According to r²SCAN, at 300 K with vibrations, strontium hafnate (SrHfO3) [Pnma] has an equilibrium volume at room temperature (r2SCAN + phonons) of 13.79 Å^3/atom.

According to r²SCAN+rVV10, CsY18N18 [P4/mmm] has a calculated band gap Eg of 0.00 eV.

At the r²SCAN+rVV10 level, GaAl2Sb3 [Cc] shows a density of 4.68 g/cm3, an energy relative to competing phases of 3 meV per atom and a cohesive energy of the solid of 3.38 eV per atom.

According to a learned potential (on structures that it relaxed and DFT didn't), indium titanate (In2TiO5) [Pnma] (ion: O, by: vacancy, directions: 1) has an O vacancy migration barrier along the lowest-energy path (machine-learning potential) of 0.81 eV.

At the r2SCAN level, NdSm2Ta3O12 [C2/c] shows a static dielectric constant ε0 of 19.4.

According to r²SCAN+DMFT at 600 K with a fixed double counting, paramagnetic, A15 Ti3Pt (double counting: fixed, kelvin: 600) has an Eg (DMFT, paramagnetic) of 0.0 eV and a DMFT mass enhancement 1/Z of 1.20. When Ti3Pt (Pm-3n) is measured, the band gap is 0 eV (a metal, no gap).

At the HSE06 level, Cs3TaO4 [Pmmn] shows a calculated direct band gap of 5.21 eV and a calculated Eg (with SOC) of 5.21 eV.

According to r2SCAN, MgZnAl4O8 [Pmma] has a density of 4.10 g/cm3, an energy relative to competing phases of -1 meV per atom and a cohesive energy of the solid of 5.95 eV per atom.

At the r²SCAN+U level, Ca3VO4 [I4/mmm] shows a largest atom-resolved magnetic moment of 2.27 μ_B, a saturation magnetization of 0.00 T and a magnetic energy difference ΔE = E_other − EFM (lowest-energy other order) of -44 meV per magnetic atom.

According to r2SCAN, Rb2TeCl2F4 [P-1] has a net magnetization of 0.00 μ_B/atom.

According to r²SCAN+rVV10, Cs4ZnSe3 [P21/m] has a modulus of elasticity in shear of 6 GPa and an elastic modulus (E) of 17 GPa.

According to r²SCAN+rVV10, the (301) surface plane of trinickel boride (Ni3B) [Pnma] (spin-paired calculation) has a surface energy per unit area of 3.06 J/m².

According to r2SCAN, SrAg2V4O12 [P4/nbm] has a calculated band gap Eg of 2.18 eV.

According to r²SCAN+rVV10, Bi3O4I [P2/c] has a density of 8.29 g/cm3, an energy relative to competing phases of 18 meV per atom and a cohesive energy of the solid of 3.83 eV per atom.

According to r2SCAN, Ba7MgIr8F48 [P-1] has a volume of 14.2 Å^3/atom.

According to r2SCAN, WMo [Cmmm] has a formation energy per atom of 0.00 eV per atom.

According to r2SCAN, Pb2TiGeO6 (211) [Fm-3m] has a surface energy per unit area of 0.67 J/m².

At the r²SCAN+rVV10 level, indium(I) chloride (InCl) [Pa-3] shows a formation energy per atom of -0.96 eV per atom. Experimentally, InCl (cubic, P213) has a formation enthalpy of -186.2 kJ/mol, or -0.9649 eV/atom (298 K).

At the r2SCAN level, PtTe [R-3m] shows a net magnetization of 0.00 μ_B/atom.

According to r²SCAN+rVV10, stannous sulfate (SnSO4) [Pnma] has a bulk modulus B of 30 GPa.

At the r2SCAN level, FeNiAl2 [Fm-3m] shows a largest atom-resolved magnetic moment of 1.50 μ_B, a saturation magnetization of 0.00 T, a modulus of the electron spin polarization P(EF) of 0.00 % and a magnetic energy difference ΔE = E_other − EFM (lowest-energy other order) of -107.2 meV per magnetic atom.

According to r2SCAN, ZrSi2O6 [P-31m] has a net magnetization of 0.00 μ_B/atom.

At the r²SCANh level, Ag15GaBP15N32 [I-4] shows a formation energy per atom of -0.18 eV per atom.

According to r²SCAN+rVV10, Rh2Ge3Te3 [Cc] has a modulus of elasticity in shear of 43 GPa and an elastic modulus (E) of 112 GPa.

At the r2SCAN level, La2ZnO4 [Cmce] shows a formation energy per atom of -3.05 eV per atom.

According to r²SCAN+D4, SbO2(OH)·H2O [Pc] has a volume of 8.8 Å^3/atom.

According to HSE06, NaScSnO4 [P21/c] has a calculated band gap Eg of 4.61 eV.

At the r2SCAN level, RaHf8C2N8 [Pm] (no spin) shows a formation energy per atom of -1.67 eV per atom.

At the r2SCAN level, KC3H3O4N2·H2O [Pnnm] shows a volume of 10.5 Å^3/atom. When KC3H3O4N2·H2O (Pnnm) is measured, the volume is 10.72 Å³/atom (296 K, diffraction).

At the r2SCAN level, GeTa13Mo7Se39 [Pm] shows a modulus of elasticity in shear of 23 GPa and an elastic modulus (E) of 56 GPa.

At the r2SCAN level, InIrO4 [P21/c] shows a largest atom-resolved magnetic moment of 0.58 μ_B, a saturation magnetization of 0.00 T, a modulus of the electron spin polarization P(EF) of 0.00 % and a magnetic energy difference ΔE = E_other − EFM (lowest-energy other order) of -66 meV per magnetic atom.

At the HSE06 level, Zn7Ge(SH)8Cl8 [P1] shows a calculated band gap Eg of 4.42 eV.